Computed values

* ferroelectric lithium niobate (R3c): PET-OMAD-S (machine-learned potential) shear modulus (Hill average) 68.97 GPa, Young's modulus (Hill average) 171.3 GPa, elastic constant C11 201.1 GPa, elastic constant C12 49.80 GPa, elastic constant C13 67.76 GPa, elastic constant C33 226.4 GPa; vs experimental value: shear modulus 66.2 GPa (trigonal, single crystal, 293 K, Hill average of single-crystal constants, adiabatic, resonance), Young's modulus 170 GPa, C11 203 GPa (trigonal, 298 K), C12 55 GPa (single crystal, 298 K), C13 75 GPa (single crystal), C33 245 GPa (single crystal, constant field)
* LuCoGa5 (P4/mmm), -3% uniaxial strain along [001]: GGA-PBE volume 16.8 Å³/atom
* Ba2CeMoO6 (P4/mmm): GGA-PBEsol lattice constant a 4.221 Å, lattice constant c 8.566 Å, density 6.600 g/cm³, mean distance to the nearest neighbour 2.221 Å
* zirconia (Fm-3m), on the lattice of CeO2: revPBE lowest optical phonon at the zone centre (negative if imaginary) -182.3 cm⁻¹
* Mn4NiCuO8 (F-43m): GGA-PBEsol volume 9.6 Å³/atom
* SnSi5C6 (P3m1): MACE-MPA-0 (machine-learned potential) volume 11.4 Å³/atom
* La2RuFeSi2 (P-4m2): PET-OMat-S (machine-learned potential) formation energy -0.66 eV/atom
* ordered Mg2Ge0.5Si0.5O4 (P3m1): GGA-PBE lattice constant a 6.037 Å, lattice constant c 4.906 Å, density 3.495 g/cm³, mean distance to the nearest neighbour 1.822 Å
* Pb3SnTi2O9 (Cm), +0.5% uniaxial strain along [010]: PBE0 (remark: doubtful: the cell may not be fully relaxed) theoretical band gap 4.28 eV
* ordered Ga0.5Al0.5As (Pmc21): GGA-PBEsol lattice constant a 4.005 Å, lattice constant b 6.920 Å, lattice constant c 6.583 Å, density 4.488 g/cm³, mean distance to the nearest neighbour 2.451 Å, shortest distance from Ga to another atom 2.449 Å
* In2SbI (P63mc), +2% biaxial strain in the (0001) plane: PET-OMat-S+D3(BJ) (machine-learned potential) energy relative to the unstrained cell 4.338 meV/atom, mean in-plane stress, positive in tension 0.832 GPa
* Cu6NiPt (P4/mmm), +4.5% biaxial strain in the (001) plane: GGA-PBE volume 12.5 Å³/atom
* tetragonal cesium superoxide, -3.6% biaxial strain in the (001) plane, other dimensions held: GGA-PBEsol mean distance to the nearest neighbour 1.860 Å, shortest distance from Cs to its first shell of neighbours 2.902 Å, longest distance from Cs to its first shell of neighbours 3.022 Å
* ordered Cd0.5Zn0.5Te (P-4m2), -0.5% uniaxial strain along [100]: GGA-PBEsol lowest optical phonon at the zone centre (negative if imaginary) 43.15 cm⁻¹
* ordered InTe0.25Se0.5S0.25 (P3m1): PET-OMat-S+D3(BJ) (machine-learned potential) lowest optical phonon at the zone centre (negative if imaginary) 18.23 cm⁻¹
* actinium nitride (P63mc): MACE-MPA-0 (machine-learned potential) bulk modulus 57 GPa
* PtMnAs (F-43m): GGA-PBE density of states within about 0.2 eV of the Fermi level 0.284 states/eV per atom, mean Fermi velocity 6.237 10⁵ m/s, spin polarisation near the Fermi level 75.33 %, shear modulus (Hill average) 17.93 GPa, Young's modulus (Hill average) 51.26 GPa, elastic constant C11 134.8 GPa
* ordered K0.5Na0.5ZnF3 (Fm-3m), at 12 GPa: PBE+D3(BJ) theoretical band gap 3.68 eV
* CaPd2As2 (I4/mmm), -3% biaxial strain in the (001) plane: r²SCAN (remark: without LO-TO splitting) highest zone-center phonon frequency 241 cm-1
* AlAgSSe (Cc): PW91 theoretical band gap 1.42 eV
* Ba2ZrPbO6 (Fm-3m), -3% biaxial strain in the (001) plane: r2SCAN+rVV10 (remark: doubtful) hole mass (harmonic mean over directions) 1.228 m_e
* SnGeO4 (Cmmm), +3% uniaxial strain along [001], other dimensions held: GGA-PBEsol energy relative to the unstrained cell 12.39 meV/atom, uniaxial stress, positive in tension 12.19 GPa
* MgZnSn2O6 (R3), on the lattice of CdZnSn2O6: r²SCAN theoretical smallest direct gap 2.512 eV
* Ir2Sb (Fm-3m): AM05 density of states within about 0.2 eV of the Fermi level 0.322 states/eV per atom, mean Fermi velocity 9.992 10⁵ m/s, shear modulus (Hill average) 69.17 GPa, Young's modulus (Hill average) 187.9 GPa, elastic constant C11 326.2 GPa, elastic constant C12 168.7 GPa
* ordered Na0.5Li0.5Sn2As2 (P2/m), +0.8% biaxial strain in the (001) plane: r²SCAN lattice constant a 7.025 Å, lattice constant b 4.030 Å, lattice constant c 9.180 Å, density 5.291 g/cm³, mean distance to the nearest neighbour 2.750 Å, shortest distance from As to its first shell of neighbours 2.689 Å
* anti-CdCl2-type cesium oxide, -2.25% biaxial strain in the (0001) plane: GGA-PBEsol lattice constant a 4.032 Å, lattice constant c 21.14 Å, density 4.715 g/cm³, mean distance to the nearest neighbour 2.796 Å, shortest distance from Cs to its first shell of neighbours 2.796 Å, longest distance from Cs to its first shell of neighbours 2.796 Å; vs experimental value: unstrained Cs2O (R-3m): a = 4.256, c = 18.99 Å (diffraction), density 4.65 g/cm³
* Sn2YKO6 (Amm2), started as Cm: GGA-PBEsol formation energy -2.15 eV/atom
* Pb3SnSe2Te2 (Pm): r²SCAN lattice constant a 4.600 Å, lattice constant b 4.461 Å, lattice constant c 12.70 Å, density 7.353 g/cm³, mean distance to the nearest neighbour 2.997 Å, β of the conventional cell 91.71 °
* Pt3PdGeSi3 (Pm), +4.5% biaxial strain in the (100) plane, other dimensions held: GGA-PBEsol density of states within about 0.2 eV of the Fermi level 0.319 states/eV per atom, energy relative to the unstrained cell 65.70 meV/atom, mean in-plane stress, positive in tension 13.66 GPa
* SnSi5 (P21/m), +1% biaxial strain in the (001) plane: GGA-PBEsol energy relative to the unstrained cell 2.464 meV/atom, mean in-plane stress, positive in tension 1.765 GPa
* PtCo4Fe5 (P4/mmm): LDA theoretical band gap 0.00 eV
* LaScO3 (C2/m): MACE-MPA-0 (machine-learned potential) shear modulus (Hill average) 47.30 GPa, Young's modulus (Hill average) 124.2 GPa, Poisson's ratio (Hill average) 0.314, longitudinal speed of sound in a polycrystal 5.688 km/s, transverse speed of sound in a polycrystal 2.965 km/s, elastic Debye temperature 406.8 K